r2SCAN gives TaV in Pm-3m an average volume per atom of 15.9 Å^3/atom.
PET-OMAD-S (machine-learned potential) predicts that α-Sn (-2.4% uniaxial strain along [110]) has an average volume per atom of 34.4 Å^3/atom. Experimentally, unstrained Sn (Fd-3m) has a volume of 34.19 Å³/atom (diffraction).